Computed values

r2SCAN run on Ca3Mg9Al8Si12O48 in C2 finished: formation energy = -3.16 eV atom⁻¹
r2SCAN run on BiSr2 in I4/mmm, tetragonal finished: bulk modulus K = 27 GPa
r2SCAN run on B2 ScZn in Pm-3m finished: shear modulus = 51 GPa, E = 127 GPa
HSE06+D3 run on CdTeI in C2/m, monoclinic finished: formation energy = -0.46 eV atom⁻¹
r2SCAN+rVV10 run on SbSe2 in C2/m, monoclinic, (0 0 1)-oriented surface finished: surface formation energy = 0.21 J m-2
r2SCAN+rVV10 run on In2Er5Sb2 in Cmce, orthorhombic finished: mass density = 8.91 g/cm³, energy above the convex hull of competing phases = -11 meV/atom, total DOS at the Fermi energy = 0.53 per eV per atom
r2SCAN run on Pb3Pt12Hf in P4/mmm, tetragonal finished: mass density = 19.29 g/cm³, energy above the convex hull of competing phases = 42 meV/atom, cohesive energy per atom = 5.58 eV atom⁻¹, total DOS at the Fermi energy = 0.25 per eV per atom
r2SCAN+rVV10 run on Tl2Zr(BO3)2 in R-3m finished: formation energy = -2.48 eV atom⁻¹
a learned potential, on slabs that it relaxed and DFT didn't run on Ca4CoO6 in R-3c finished: mean surface energy γ of the equilibrium morphology (slabs relaxed by ML force field, not by DFT) = 1.27 J m-2, area fraction of the dominant facet family in the Wulff shape (MLIP-relaxed slabs, no DFT relaxation) = 41 %, equilibrium crystal shape (ECS) flatness (slabs relaxed by ML potential, not DFT) = 1, elongation of the equilibrium crystal shape from slabs relaxed with a machine-learned potential rather than DFT = 1.267, sphericity of the equilibrium crystal shape from slabs relaxed with a machine-learning potential rather than DFT = 0.94
r2SCAN run on chalcopyrite In0.5Al0.5As, elements: metals finished: E_form of the lowest-energy stoichiometric antisite pair = 0.16 eV
HSE06 run on AgNd3SiS7 in P63, hexagonal (remark: 4f levels left out) finished: calculated band gap = 2.59 eV
r2SCAN+rVV10 run on TiSc3O6 in R-3, rhombohedral, (0001)-oriented surface (remark: may be polar) finished: surface formation energy = 1.57 J m-2
r2SCAN+rVV10 run on Na2Ni(C3H2O3N3)4·6H2O in P-1, triclinic finished: formation energy = -0.85 eV atom⁻¹
r2SCAN+rVV10 run on cubic SrSnO3 in Pm-3m, (100) surface (remark: from the mean of two faces 0.7 eV apart) finished: CBM depth below vacuum (semi-local functional) = 2.85 eV, depth of the valence band maximum below the vacuum level in semilocal DFT = 5.13 eV [measured: SrSnO3 (Pnma): ionisation energy = 8.024 eV (film, 11 nm, in situ UPS)]
HSE06 run on Sm3Si6N11 in P4bm, tetragonal (remark: 4f levels left out) finished: calculated lowest direct bandgap = 4.20 eV, calculated Eg^SOC = 4.19 eV
r2SCAN run on Pd2Si in P-62m, (10-10) surface finished: surface formation energy = 1.54 J m-2
HSE06 run on InSbTe in Pnma, orthorhombic finished: calculated band gap = 1.02 eV
r2SCAN run on Ga3AgY3 in C2/m, monoclinic finished: shear modulus = 46 GPa, E = 116 GPa
r2SCAN run on IrSi29N40 in P1 finished: formation energy = -1.17 eV atom⁻¹
r2SCAN run on WNiB in Pnma finished: magnetic moment = 0.00 μB/atom
r2SCAN run on Mg2Au in Pnma finished: elongation of the Wulff polyhedron = 1.07, equilibrium morphology flatness = 1.062, Wulff area ratio A_{hkl}/A_total for the dominant form = 26 %, mean surface energy of the equilibrium morphology = 0.94 J m-2, formation energy of a 5 nm nanoparticle = -0.382 eV atom⁻¹, Wulff shape sphericity Ψ = 0.96
r2SCAN run on AlZr4C3 in P63/mmc, hexagonal, dilute N solute finished: heat of solution of nitrogen on the carbon sublattice = -3.47 eV, ΔH_sol(N on C site) at saturation = 0.15 eV, relaxation volume of N on the C site = -2.5 Å³
r2SCAN run on Nd2PbSi2S8 in Cc, monoclinic (remark: 4f moments left out) finished: magnetic moment = 0.00 μB/atom
an estimate of Ce³⁺'s light (r2SCAN+U ΔSCF and a learned potential's force constants) run on MgY6Si2S14 in P3, trigonal finished: Ce(III) luminescence Stokes shift (est.) = 0.22 eV, estimated bandwidth of each component of the Ce³⁺ emission doublet at 300 K = 185 meV